Calculated properties

Formula & Symmetry & Case & measured & Method & Remark & Result \\
\hline
Zr2Te3F2 & P-1 & - & - & r²SCAN+rVV10 & - & theoretical density 5.61 g/cm3; energy above the convex hull of competing phases 56 meV/atom; E$_{coh}$ per atom 5.12 eV per atom; density of states at the Fermi energy 0.13 per eV per atom \\
VOSe & P2/m & - & - & r²SCAN+rVV10 & - & ΔE$_{f}$ -1.7 eV per atom \\
BaNiN & Pnma & double counting: fixed, bands: pbesol, kelvin: 600 & - & PBEsol+DMFT at 600 K with a fixed double counting, paramagnetic & - & DMFT bandgap E$_{g}$ in the PM phase 0.0 eV; DMFT mass enhancement 1.70; γ per formula unit (DMFT) 8.5 mJ/(mol K²); largest dynamically screened local magnetic moment along a single axis in the paramagnetic phase (DMFT) 0.26 μ_B; maximum root-mean-square z component of the instantaneous local moment in DMFT 1.09 μ_B \\
ZnTiN2 & Pmc21 & no spin & - & DFT-r2SCAN & - & theoretical density 4.91 g/cm3; E$_{coh}$ per atom 4.99 eV per atom \\
BeB$_{2}$O$_{4}$ & Pna2$_{1}$ & - & - & PBE0 & - & net magnetic moment μ 0.0 Bohr magnetons per atom \\
HfPtCu & Cmcm & - & - & DFT-r2SCAN & - & net magnetic moment μ 0.0 Bohr magnetons per atom \\
MnCr$_{2}$O$_{8}$ & P$\bar{3}$ & - & - & r²SCAN+U+rVV10 & - & volume per atom 13 Å³ per atom \\
NbO2(CO2) & R-3m & - & - & r²SCAN+rVV10 & the magnetic order is undecided & largest local moment 0.50 μ_B; J$_{s}$ 0.15 T; magnitude of the spin polarisation P at the Fermi energy 100 %; FM stabilisation energy against the most favourable competing order 0.0 meV per magnetic atom \\
Y$_{2}$In$_{3}$N$_{5}$ & R3m & - & - & DFT-r2SCAN & the magnetic order is undecided & largest local moment 0.07 μ_B; J$_{s}$ 0.00 T; magnitude of the spin polarisation P at the Fermi energy 74 % \\
LiYCu$_{2}$O$_{4}$ & I4/mmm & - & - & r²SCAN+U & - & net magnetic moment μ 0.0 Bohr magnetons per atom \\
NiPtAl & Pnma & - & - & DFT-r2SCAN & - & incompressibility 205 GPa \\
AgTiNS & Pmmn & (001) surface & - & DFT-r2SCAN & - & E$_{surf}$ 0.4 J m-2 \\
ZrNbF$_{6}$ & Fm$\bar{3}$m & - & - & DFT-r2SCAN & - & volume per atom 19 Å³ per atom \\
SiF4 & I-43m & - & - & DFT-HSE06 & - & theoretical direct gap E$_{g}$^dir 11.13 eV \\
half-Heusler ZrCoAs & - & - & - & DFT-r2SCAN & - & relative energy of the ZrBeSi-type structure 133 meV/atom \\
LuFeBC & Pm & - & - & DFT-r2SCAN & - & ΔE$_{f}$ -0.3 eV per atom \\
BaNi$_{2}$HfO$_{6}$ & C2/m & - & - & r²SCAN+U & - & largest local moment 0.97 μ_B; J$_{s}$ 0.00 T; FM stabilisation energy against the most favourable competing order -68 meV per magnetic atom \\
CaMnHf$_{2}$Se$_{6}$ & P312 & - & - & DFT-r2SCAN & - & volume per atom 27 Å³ per atom \\
W$_{4}$MnSi$_{2}$ & C2/c & - & - & DFT-r2SCAN & - & theoretical density 14.31 g/cm3; energy above the convex hull of competing phases 35 meV/atom; E$_{coh}$ per atom 6.49 eV per atom; density of states at the Fermi energy 0.59 per eV per atom \\
ErFeZn$_{2}$ & C2/m & - & - & DFT-r2SCAN & 4f moments left out & largest local moment 2.90 μ_B; J$_{s}$ 0.45 T; magnitude of the spin polarisation P at the Fermi energy 17 % \\
trivanadium pentoxide (V$_{3}$O$_{5}$) & Cmcm & - & V3O5 (P2/c): ordered moment = 1.05 μB (for V, 1.5 K, neutron powder diffraction) & r²SCAN+U & - & largest local moment 1.44 μ_B; J$_{s}$ 0.65 T; magnitude of the spin polarisation P at the Fermi energy 100 %; FM stabilisation energy against the most favourable competing order 8 meV per magnetic atom \\
Zn$_{3}$Sb$_{2}$P$_{4}$ & Pc & - & - & r²SCAN+rVV10 & - & theoretical direct gap E$_{g}$^dir 0.91 eV \\
Co6AlGe & P4/mmm & - & - & DFT-r2SCAN & - & theoretical density 8.32 g/cm3; energy above the convex hull of competing phases 27 meV/atom; E$_{coh}$ per atom 4.61 eV per atom; density of states at the Fermi energy 0.39 per eV per atom \\
In$_{2}$GeTe$_{4}$ & P$\bar{3}$m1 & - & - & r²SCAN+rVV10 & - & volume per atom 34 Å³ per atom \\
CuCo3O4 & I-42m & - & - & r²SCAN+U & - & theoretical density 5.47 g/cm3; energy above the convex hull of competing phases 90 meV/atom \\
CuB2O4 & I-42d & - & - & r²SCAN+U+rVV10 & the magnetic order is undecided & net magnetic moment μ 0.1 Bohr magnetons per atom \\
lithium iodide (LiI) & P6$_{3}$/mmc & - & LiI (NaCl structure, Fm-3m): band gap = 6.1 eV & DFT-HSE06 & - & theoretical direct gap E$_{g}$^dir 5.27 eV \\
Rb2ThIrO6 & R3 & - & - & DFT-r2SCAN & the magnetic order is undecided & net magnetic moment μ 0.0 Bohr magnetons per atom \\
Mg$_{3}$SiPN$_{5}$ & P2$_{1}$ & - & - & r²SCAN+rVV10 & - & ΔE$_{f}$ -1.2 eV per atom \\
V5O12 & P21/c & - & - & r²SCAN+U & - & spin-spiral energy gain over the lowest collinear state 0.0 meV per magnetic atom; portion of the energy cost of twisting the magnetic order offset by frustrated couplings 0.00 %; angular deviation δθ from collinearity for the nearest twisted spin pair in the magnetic spiral 0.00 degrees; magnitude of the spin-spiral wave vector q 0 ° per nm \\
LiGdHfO$_{4}$ & P2/c & - & - & DFT-r2SCAN & - & ΔE$_{f}$ -3.4 eV per atom \\
K$_{8}$SrCaW$_{4}$ReO$_{20}$(AsO$_{4}$) & P1 & - & - & DFT-r2SCAN & - & volume per atom 19 Å³ per atom \\